DFT results

The (100) surface of cementite (Fe3C) [Pnma] (5.0 Å film) was studied in PBE, where its average distance from each atom to its closest neighbor equals 1.949 Å, its slab thickness d between the centres of the outermost atoms equals 4.282 Å and its shortest interatomic distance equals 1.909 Å.
Within PBEsol, CoNi3Pd4 [R-3m] is found to have a formation energy from the elements of 0.08 eV/atom.
Within PBE, the (11$\bar{2}$0) Cu$_{2}$CdSn surface [P$\bar{6}$m2] (8.4 Å film) is found to have a WF of 4.29 eV.
the (11$\bar{2}$0) FeNiAs$_{4}$ surface [R$\bar{3}$m] (6.1 Å film) was studied in RPBE (remark: doubtful), where its electronic density of states near the Fermi level (within about 0.2 eV) equals 0.613 states/eV per atom.
A neutral Sc vacancy in ScAg2Al [Fm-3m] (32-atom cell) was studied in PBEsol, where its electronic density of states near the Fermi level (within about 0.4 eV) equals 0.435 states/eV per atom.
Within PBE, the (010) surface of MgZn2O3 [Imm2] (14.7 Å film) is found to have a theoretical minimum direct band gap of 1.612 eV. Measurements on MgZn2O3 (alloy, P63mc) find a band gap of 3.99 eV (film, optical transmission).
Within PBE, In2GaSb3 [I-4m2] is found to have a unit-cell edge length a of 4.582 Å, a lattice parameter c of 19.43 Å, a ρ of 5.412 g/cm^3, an average distance from each atom to its closest neighbor of 2.786 Å and a shortest interatomic distance of 2.730 Å.
A manganese-on-nickel substitution (Mn$_{Ni}$) in PtNiAl$_{3}$ [P3m1] (1 in 6) was studied in LDA, where its electronic density of states near the Fermi level (within about 0.4 eV) equals 0.327 states/eV per atom, its spin polarization near the Fermi level equals -21.18 %, its cell spin magnetic moment equals 2.478 μ_B and its largest local spin magnetic moment μ$_{spin}$ equals 2.463 μ_B.
An isolated sheet of 4H-PbI$_{2}$ [P6$_{3}$mc] (3 layers) was studied in PBEsol+D3(BJ), where its ionization potential equals 6.06 eV.
Within mBJ, ordered Cd$_{0.25}$Zn$_{0.75}$S [P3m1] is found to have a theoretical largest energy gap near the Fermi level of 3.122 eV and a theoretical electronic gap between occupied and empty levels of 3.122 eV. Measurements on Cd0.25Zn0.75S (alloy, P63mc) find a band gap of 3.2 eV (film, optical absorption).
Within PBE+SOC, HfMoN$_{2}$ [P$\bar{6}$m2] is found to have an electronic density of states near the Fermi level (within about 0.4 eV) of 0.553 states/eV per atom.
The (110) surface of HfZrN2 [P4/mmm] (4.5 Å film) was studied in PBEsol, where its electronic density of states near the Fermi level (within about 0.2 eV) equals 0.488 states/eV per atom.
ordered Zr$_{0.5}$Ti$_{0.5}$Si$_{2}$ [Pm] was studied in PBE, where its electronic density of states near the Fermi level (within about 0.4 eV) equals 0.270 states/eV per atom.
An isolated sheet of hexagonal CdH$_{2}$O$_{2}$ (2 layers) was studied in optB88-vdW, where its cleavage energy equals 0.62 J m-2.
the (10$\bar{1}$0) Al$_{2}$InGa$_{3}$Sb$_{6}$ surface [P31m] (19.7 Å film) was studied in PBEsol, where its ionization potential equals 4.59 eV.
Within PET-OMat-S+D3(BJ) (machine-learned potential), InAl2P3 [P3m1] is found to have a volume per atom of 21.9 Å³ per atom.
Within SevenNet-0 (machine-learned potential), Al$_{3}$In$_{3}$SbAs$_{4}$P [Cm] is found to have a bulk modulus of 54 GPa.
ordered Na$_{0.75}$Li$_{0.25}$I [Pm$\bar{3}$m] was studied in PBE (remark: doubtful: it includes the strain energy of another functional's geometry), where its NaI–LiI mixing energy (Fm$\bar{3}$m endmembers as reference) equals 16.67 meV atom⁻¹.
the (100) CsSrBr$_{3}$ surface [Pnma] (4.2 Å film) was studied in HSE06@PBE, where its ionization potential equals 6.97 eV.
Within optB88-vdW, an isolated sheet of PtSSe [P2$_{1}$/m] (1 layer) is found to have an electron affinity χ of 4.61 eV.
the (001) YIn$_{2}$N$_{3}$ surface [Immm] (10.0 Å film) was studied in r2SCAN (remark: doubtful: it includes the strain energy of another functional's geometry), where its surface energy γ equals 2.27 J m-2.
An isolated sheet of TiSSe [P3m1] (2 layers) was studied in LDA, where its electronic density of states near the Fermi level (within about 0.2 eV) equals 0.252 states/eV per atom.
Sc$_{2}$GaN$_{3}$ [Immm] was studied in PBEsol, where its unit-cell edge length a equals 3.107 Å, its b-axis length equals 4.460 Å, its lattice parameter c equals 9.210 Å, its ρ equals 5.248 g/cm^3, its average distance from each atom to its closest neighbor equals 2.167 Å and its average distance from Ga to its 6 nearest neighbors equals 2.180 Å.
Within SevenNet-0 (machine-learned potential), CdAg5In2 [I4/mmm] is found to have a formation energy from the elements of -0.05 eV/atom.